DFT results

TaNb$_2$Cr$_2$Mo in Cmmm, no. 65, -2.4% biaxial strain in the (010) plane | DFT (LDA) | theoretical band gap 0.00 eV
NaBaScWO6 in F-43m | B1WC | theoretical band gap 3.59 eV
post-perovskite magnesium metagermanate in Cmcm, no. 63 | DD-RSH-CAM | theoretical band gap 6.48 eV; vs experiment: MgGeO3 (Pbca): optical gap 5.68 eV (polycrystal, 295 K, diffuse reflectance)
alpha-quartz SiO2 in P3221 | DFT (LDA) | theoretical band gap 5.85 eV; vs experiment: band gap 8.9 eV (α-quartz)
La$_2$InGaO$_6$ in R$\bar{3}$, no. 148 | DFT (PBEsol) | theoretical band gap 3.34 eV
Sc3S4 in C2/m | hybrid DFT (HSE06) | theoretical band gap 0.00 eV
BC8 silicon, +1% biaxial strain in the (111) plane, other dimensions held | GFN1-xTB (tight binding) | theoretical band gap 0.00 eV; vs experiment: unstrained Si (Ia-3): band gap 0.03 eV (far-infrared transmission)
cuprite cuprous oxide, +1.5% biaxial strain in the (111) plane | LDA (VWN) | theoretical band gap 0.51 eV; vs experiment: unstrained Cu2O (cuprite, Pn-3m): band gap 2.17 eV (single crystal, 1.2 K, optical absorption)
A15 Nb$_3$Bi | r2SCAN+SOC | theoretical band gap 0.00 eV; vs experiment: band gap 0 eV (A15, a metal, no gap)
AuMgBi in C2/m, on the lattice of AgMgBi | hybrid DFT (HSE06) | theoretical band gap 0.00 eV
magnesium acetylide (MgC$_2$) in C2/m, no. 12 | DFT (LDA) | theoretical band gap 2.05 eV
BaCaZn in P4/mmm | hybrid DFT (HSE06) | theoretical band gap 0.00 eV
Ti$_2$PtAl$_5$ in Cmmm, no. 65 | mBEEF | theoretical band gap 0.00 eV
Ta$_3$NbGa$_2$B$_2$ in Cm, no. 8 | HISS | theoretical band gap 0.00 eV
NiAu4Cu in P4/mmm | DFT (r2SCAN) | theoretical band gap 0.00 eV
Ta$_2$NbIn in P4/mmm, no. 123 | vdW-DF-cx | theoretical band gap 0.00 eV
Pb3S2BrCl in Cm | DD-RSH-CAM+SOC | theoretical band gap 1.72 eV
Lu$_3$ScZn$_2$In$_2$ in I4mm, no. 107 | hybrid DFT (HSE06) | theoretical band gap 0.00 eV
HfTiSe$_2$Te$_2$ in P3m1, no. 156, -2% biaxial strain in the (0001) plane | hybrid DFT (HSE06) | theoretical band gap 0.00 eV
Ti$_3$Mg$_5$ in Pmmm, no. 47, on the lattice of Ti3In5 | DFT (r2SCAN) | theoretical band gap 0.00 eV
Mg$_6$HgSe$_3$Te$_4$ in R3m, no. 160 | HISS | theoretical band gap 1.92 eV
D019 MoRh3 in P63/mmc | optB86b-vdW | theoretical band gap 0.00 eV
LiK$_2$BiCl$_6$ in R3, no. 146 | hybrid DFT (HSE06) | theoretical band gap 4.78 eV
NaLuS2 in R-3m | DSH | theoretical band gap 4.03 eV